r2SCAN+U run on Mg(VxAl1−x)2O4 (x = 0.625) (I41/a), random solid solution finished: atomic volume = 10.2 Å3/atom
DFT (r2SCAN) run on CaZn2.5Pt2.5 (P6/mmm), random solid solution finished: atomic volume = 17.5 Å3/atom
DFT (r2SCAN) run on wurtzite GaN (P63mc) finished: atomic volume = 11.4 Å3/atom; vs observed: volume 11.52 Å³/atom (diffraction)
DFT (r2SCAN) run on ScxMg1−xPd3 (x = 0.5) (Pm-3m), random solid solution finished: atomic volume = 15.5 Å3/atom
r2SCAN+rVV10 run on rhombohedral InGeTe (R-3m) finished: atomic volume = 31.1 Å3/atom
r2SCAN+rVV10 run on Mg0.625Ag0.375Te (P63mc), random alloy finished: atomic volume = 32.3 Å3/atom
DFT (r2SCAN) run on RhGa0.5Mg0.5 (Pm-3m), random alloy finished: atomic volume = 14.0 Å3/atom
r2SCAN+rVV10 run on MoxMn1−xTe2 (x = 0.95) (P63/mmc), random solid solution finished: atomic volume = 25.7 Å3/atom